DFT results

The (11-20) facet of lanthanum nickel silicide La2NiSi3 (P-6m2) (8.1 Å thin film) was studied in DFT (PBE) (remark: doubtful: it includes the strain energy of another functional's geometry), where its surface energy γ equals 1.06 J/m².
Within DFT (PBEsol), the cobalt nickel silicide CoNiSi2 (Pmc21) is found to have a cell volume per atom of 11.6 A^3/atom.
Mg2CdHg3S6 (Cm) was studied in SCAN (remark: doubtful: it includes the strain energy of another functional's geometry), where its enthalpy of formation equals -0.76 eV per atom.
A neutral lanthanum monovacancy (V_La) in lanthanum gallium telluride LaGaTe3 (P3m1) (relative to the pure elements, supercell of 35 atoms) was studied in PBE+D3(BJ), where its formation energy E_f equals 5.66 eV.
Within LDA (VWN), the (100) surface of Lu2Pd2In (P4/mbm) (11.3 Å film) (remark: doubtful) is found to have an electronic DOS in a window of about ±0.2 eV centered on the Fermi energy of 0.552 states/eV per atom.
Within DFT (PBEsol), neutral nitrogen in an interstitial position (N_i) in palladium nickel silicide PdNiSi2 (Pmn21) (relative to the pure elements, supercell of 32 atoms) is found to have a formation energy E_f of 1.53 eV.
Within HSE06 hybrid DFT, a sheet of BiSbTe3 (P2/m) (1 layer) is found to have a conduction band minimum below the vacuum level of 4.17 eV.
Hf4ZrC2N3 (Imm2) was studied in PET-OMat-S (machine-learned potential), where its softest optical mode frequency at q = 0 (negative if unstable) equals 94.35 cm-1.
An ultrathin sheet of tantalum tungsten sulfide TaWS4 (Pmma) (4L) was studied in optB88-vdW, where its electronic DOS in a window of about ±0.2 eV centered on the Fermi energy equals 0.436 states/eV per atom.
Within r2SCAN meta-GGA, Zr4NbN5 (C2/m) is found to have an enthalpy of formation of -1.83 eV per atom.
L11 PtCu (R-3m) was studied in revPBE (remark: doubtful), where its electronic DOS in a window of about ±0.4 eV centered on the Fermi energy equals 0.507 states/eV per atom.
A neutral germanium antisite on the silicon site (Ge_Si) in SiGeO4 (Cmmm) (supercell size: 24 atoms) was studied in DFT (PBE), where its calculated widest gap in the density of states around EF equals 2.602 eV and its calculated electronic gap between occupied and empty levels equals 2.602 eV.
Within DFT (PBEsol), Na2Zn2SiSe (P4mm) (remark: doubtful: the gap is so narrow that the bands may be inverted) is found to have a direction-averaged hole mass mh (harmonic mean) of 0.238 m₀.
Within DFT-LDA, the iron nickel boride FeNiB2 (Pmc21) is found to have a calculated band-gap energy of 0.00 eV.
The (010) facet of sodium lithium aluminum oxide NaLiAl2O4 (C2/m) (5.7 Å thin film) was studied in DFT (PBE), where its ionisation energy equals 5.61 eV.
An ultrathin sheet of Bi2Se2Te was studied in SCAN, where its ionisation energy equals 6.18 eV.
A neutral gold monovacancy (V_Au) (site 1 of 3) in BaTaAu4Al4 intermetallic (P4mm) (relative to the pure elements, supercell of 30 atoms) was studied in DFT (PBE), where its formation energy E_f equals -0.60 eV.
Within DFT (PBE), Ga4Ta3NbO16 (I-42m) (remark: doubtful: it includes the strain energy of another functional's geometry) is found to have an alloy formation enthalpy from the I-4m2 parent compounds GaNbO4 and GaTaO4 of 0.250 meV atom⁻¹.
the hafnium niobium germanide HfNbGe4 (F222) was studied in DFT (PBE), where its electronic DOS in a window of about ±0.4 eV centered on the Fermi energy equals 0.320 states/eV per atom.
A neutral tin monovacancy (V_Sn) in a sheet of barium tin fluoride BaSnF4 (supercell size: 24 atoms) was studied in DFT (PBEsol), where its conduction band minimum below the vacuum level equals 4.12 eV.
The (11-20) facet of AgRu intermetallic (P-6m2) (5.4 Å thin film) was studied in PET-OMat-S (machine-learned potential) (remark: doubtful), where its surface energy γ equals 1.20 J/m².
A film with its surfaces parallel to the (11-20) planes of CoAg intermetallic (slab thickness ca. 8 Å, Miller indices {110} in the underlying cubic lattice, Pd substitution at the outermost Ag positions) was studied in DFT (PBE), where its electronic DOS in a window of about ±0.2 eV centered on the Fermi energy equals 1.173 states/eV per atom, its degree of spin polarisation around EF equals -76.78 % and its maximum spin magnetic moment on a single atom equals 1.956 μ_B.
The (101) facet of MnFe intermetallic (P4/mmm) (9.9 Å thin film) was studied in DFT-LDA (remark: doubtful: it includes the strain energy of another functional's geometry), where its surface energy γ equals 3.25 J/m².
Within MEAM (force field), a B19 TiPt(100) slab (11.6 Å thin film) is found to have a surface energy γ of 2.52 J/m².
the hafnium cobalt silicide HfCoSi (F-43m) was studied in PET-OMat-S (machine-learned potential), where its softest optical mode frequency at q = 0 (negative if unstable) equals 199.9 cm-1.
The (11-20) facet of GaAlBi2 intermetallic (P3m1) (8.9 Å thin film) was studied in RPBE (remark: doubtful: it includes the strain energy of another functional's geometry), where its surface energy γ equals 0.19 J/m².
Within DFT (PBE), KMg3ZnAsO3 (Amm2) is found to have a cell volume per atom of 17.8 A^3/atom.
Copper-site silver (Ag_Cu) in lautite (CuAsS) (1 of 8 replaced) was studied in DFT (PBE), where its electronic DOS in a window of about ±0.4 eV centered on the Fermi energy equals 0.108 states/eV per atom.
Within PET-MAD-S 1.6+D3(BJ) (machine-learned potential), the indium gallium aluminum oxide InGaAl2O6 (P-3m1) is found to have a cell volume per atom of 10.1 A^3/atom.
An ultrathin sheet of orthorhombic GeS (Pnma) (3L) was studied in HSE06 hybrid DFT, where its calculated band-gap energy equals 2.19 eV. As measured, GeS (Pnma) has a band gap of 1.6 eV (nanostructure, 60 layers, absorption edge).
Germanium-site boron (B_Ge) (site 1 of 2) in SnZrGe2Si2N8 (Pm) (1 of 6 replaced) was studied in DFT (PBE), where its unit-cell edge length a equals 8.198 Å, its b-axis length equals 3.111 Å, its cell parameter along the c axis equals 8.233 Å, its mean dopant-site bond length (CN = 4) equals 1.637 Å and its ΔV_atom/V_atom equals -2.476 %.
Within DFT (PBEsol), a neutral Sn vacancy in A15 Nb3Sn (Pm-3n) (32-atom cell) is found to have a mean radial displacement of the defect's first coordination shell (positive outward) of -0.038 Å and a greatest distance moved by any host atom of 0.038 Å.